Computed values

According to PET-OMAD-S (machine-learned potential), YLuGaN3 (P3m1, No. 156) has an elastic stiffness constant C44 of 65.63 GPa, a ν_VRH of 0.368, a longitudinal sound speed in the polycrystalline material of 5.389 km/s, a polycrystalline transverse sound velocity of 2.466 km/s and a θ_D^el of 360.0 K. At the PW91 level, B20 RuSi shows a ν_VRH of 0.284, a longitudinal sound speed in the polycrystalline material of 6.556 km/s, a polycrystalline transverse sound velocity of 3.600 km/s and a θ_D^el of 502.3 K. At the r2SCAN+D3(BJ) level, S (P3221) shows an electron band mass of 1.33 m0. At the DFT (LDA) level, Hf2Zr2SnO10 (R-3m, No. 166) (remark: doubtful: it includes the strain energy of another functional's geometry) shows a heat of formation of -3.6 eV atom⁻¹. At the PBE+D3(BJ) level, TaAsBr (P-6m2) (on the lattice of TaAsI) shows a mean NN distance of 2.667 Å and a Br-site bond length averaged over the 3 nearest neighbours of 2.701 Å. At the PET-OMAD-S (machine-learned potential) level, AuGaNI (R3m) shows a cell volume per atom of 21 Å³ per atom. At the TPSS level, AgAu3O2 (R-3m, No. 166) (+0.75% isotropic strain within the (0001) plane) shows an electron band mass of 0.78 m0. At the DFT-r2SCAN level, Ta2NbMoP4 (P3m1, No. 156) (+3% isotropic strain within the (0001) plane) shows a unit-cell edge length a of 3.402 Å, a lattice constant c of 12.84 Å, a ρ_calc of 8.701 g cm⁻³, a mean NN distance of 2.530 Å, a minimum first-shell coordination distance d_min of Mo of 2.495 Å and a distance from Mo to its farthest first-shell neighbor of 2.496 Å. According to DFT-PBEsol, PbHfO2S (P4/mmm, No. 123) (at 12 GPa) (remark: without LO-TO splitting) has a highest Γ-point phonon frequency of 554 cm⁻¹. According to DFT (LDA), InGaPSb (Pmm2) (on the lattice of InGaAsSb) has a computed energy band gap of 0.0 eV. At the HSE06@PBE level, a sheet of HfZr3Se6S2 shows an E_vac − E_VBM of 6.1 eV. At the DFT-r2SCAN level, ordered Ga1.5Al0.5O3 (R3, No. 146) shows a cell volume per atom of 9 Å³ per atom. At the DFT (LDA) level, ScIn2GaO6 (R3, No. 146) (-1.6% strain applied along the [11-20] axis) shows a ΔE vs. the undeformed cell of 2.014 meV atom⁻¹ and an axial stress under uniaxial loading (tensile positive) of -3.330 GPa. According to revPBE+D3(BJ), ordered In0.5Al0.5P0.5Sb0.5 (Pmm2, No. 25) (-2% isotropic strain within the (001) plane) has a cell volume per atom of 26 Å³ per atom. At the r2SCAN+rVV10 level, ScBa2TaO6 (Pmm2, No. 25) shows an electron band mass of 0.50 m0. As measured, unstrained Cu3PS4 (Pmn21) has a volume of 17.52 Å³/atom (diffraction). At the DFT-r2SCAN level, Cu3PS4 (Pm, No. 6) (-1.6% isotropic strain within the (001) plane) shows a cell volume per atom of 17 Å³ per atom. According to DFT-r2SCAN, half-Heusler MgCuSb (F-43m) (+1.5% biaxial strain in the (001) plane, other dimensions held) has a D(E) averaged from about 0.2 eV below to about 0.2 eV above E_F of 0.102 states/eV per atom. At the GFN1-xTB (tight binding) level, R8 Ge shows a lowest ω_opt(Γ) (< 0 if imaginary) of 63.22 cm⁻¹. At the PBE+D3(BJ) level, ordered AlTe0.25Se0.25S0.5 (P3m1, No. 156) (ordered, space group P3m1, 12% unlike pairs) shows a cell volume per atom of 24 Å³ per atom. According to PET-OMAD-S (machine-learned potential), Ti2PtPdSi2 (Pmn21, No. 31) (+3% isotropic strain within the (100) plane) has a ΔE vs. the undeformed cell of 18.05 meV atom⁻¹ and an average in-plane stress (tensile positive) of 6.707 GPa. At the DFT-PBE level, WPBi (Pmn21, No. 31) shows a computed energy band gap of 0.0 eV. According to PBE+U, Pb2CuO2Br (R-3m, No. 166) has a bulk modulus B of 58 GPa. At the optB88-vdW level, NaGaSSe (R3m, No. 160) shows a cell volume per atom of 25 Å³ per atom. At the DFT-PBE level, ordered ScIn0.5Ga0.5O3 (R3, No. 146) shows a bulk modulus B of 169 GPa. Measurements on LiAlO2 (phase not stated) find a refractive index of 1.624 (at 589 nm, in the basal plane). According to DFT-r2SCAN, alpha-LiAlO2 has a lowest ω_opt(Γ) (< 0 if imaginary) of 258.0 cm⁻¹, a direction-averaged optical dielectric constant of 2.910, a direction-averaged n(0) of 1.706 and an optical anisotropy Δn (n_e − n_o) of -0.048. At the rev-vdW-DF2 level, SnZnS2 (P-6m2, No. 187) (at 0.5 GPa) shows a dilatation ΔV/V of -2.644 %. At the DFT-PBE level, ordered Sn0.5Si0.5C (P63mc, No. 186) (uniaxial [0001] strain of -1.5%, laterally clamped) (remark: without LO-TO splitting) shows a highest Γ-point phonon frequency of 880 cm⁻¹. According to DFT-PBEsol, ordered InSe0.25S0.75 (Pm, No. 6) (strained +1.2% in shear between [001] and [010]) has a mean NN distance of 2.539 Å, a minimum first-shell coordination distance d_min of In of 2.511 Å and a distance from In to its farthest first-shell neighbor of 2.780 Å. According to DFT (LDA), ordered Mg0.75Zn0.25S (P3m1, No. 156) (remark: without LO-TO splitting) has a highest Γ-point phonon frequency of 410 cm⁻¹. According to DFT (LDA), Co4GeBi (P-6m2) (remark: doubtful: it includes the strain energy of another functional's geometry) has a heat of formation of 0.2 eV atom⁻¹. According to r2SCAN+D3(BJ), LuTaS2Se2 (Pm, No. 6) has a Lu-site bond length averaged over the 5 nearest neighbours of 2.680 Å. At the MACE-MPA-0 (machine-learned potential) level, ZnIn2SiO6 (I4/m, No. 87) shows a cell volume per atom of 11 Å³ per atom.